Calculated properties

| Crystal | Symmetry | Case | lab value | Functional | Result |
|---|---|---|---|---|---|
| Ag2CdGeSe3Te | Cm | - | - | PET-OMAD-S (machine-learned potential) | lowest zone-center optical phonon frequency (negative if imaginary) 27.48 cm-1 |
| K2PdF3Br | Amm2, No. 38 | (010)-oriented surface, 14.8 Å film | - | HISS+SOC | ionization potential 6.06 eV |
| Ta7WC4 | Pm, No. 6 | - | - | r²SCAN | a 5.374 Å; lattice parameter b 3.105 Å; length of lattice vector c 9.794 Å |
| 4H(b)-tantalum diselenide | - | - | - | HSE | near-Fermi-level density of states (DOS, window half-width ≈ 0.4 eV) 0.455 states/eV per atom |
| Mn2Pt5Zn | Pbam, No. 55 | (100)-oriented surface, 10.9 Å film | - | GGA-PBEsol | near-Fermi-level density of states (DOS, window half-width ≈ 0.2 eV) 0.719 states/eV per atom; spin polarisation of the electronic states near the Fermi level 22.39 %; largest local magnetic moment (spin contribution) 4.047 μB |
| orthorhombic LuFeO3 | - | - | optical gap = 2.06 eV (taking the gap as direct, at an unstated temperature, from a Tauc plot of absorbance, on a powder) | PBEsol+DMFT | calculated electronic band gap 3.12 eV |
| Ti4Ta3NbTe4 | I4mm, No. 107 | - | - | r2SCAN+D3(BJ) | volumetric mass density 8.848 g/cc; ⟨dNN⟩ 2.822 Å; a 4.887 Å; length of lattice vector c 21.02 Å; mean interatomic distance between niobium and its 14 nearest neighbouring atoms 3.068 Å; mean interatomic distance between tantalum and its 14 nearest neighbouring atoms 3.067 Å |
| SrMgZn | P4/nmm, No. 129 | - | - | MACE-MPA-0 (machine-learned potential) | E_form -0.18 eV atom⁻¹ |
| CdHg2ZnS4 | I-42m, No. 121 | - | - | SevenNet-0 (machine-learned potential) | modulus of rigidity (Hill average) 16.40 GPa; Young's modulus (Voigt–Reuss–Hill average) 44.63 GPa; c11 65.58 GPa; c12 47.53 GPa; c13 47.21 GPa; c33 65.75 GPa |
| SrScCuTe3 | P2_1/m, No. 11 | (010)-oriented surface, 8.4 Å film | - | MS1 | calculated electronic band gap 1.50 eV |
| Al3GaSi2O10 | Cm, No. 8 | - | - | GGA-PBEsol | transverse sound velocity vt of the polycrystalline aggregate 5.239 km/s; θD from the mean sound velocity 821.4 K |
| Ni2AlSi2Ge | P21 | - | - | SevenNet-l3i5 (machine-learned potential) | modulus of rigidity (Hill average) 43.07 GPa; Young's modulus (Voigt–Reuss–Hill average) 117.1 GPa; highest Gamma-point phonon wavenumber of the calculated cell 371.2 cm-1; ΔE_mix vs. C2221 Ni2AlGe3 and C2221 Ni2AlSi3 2.280 meV/atom; isotropic Poisson ratio (VRH) 0.360; isotropic aggregate VP 5.973 km/s |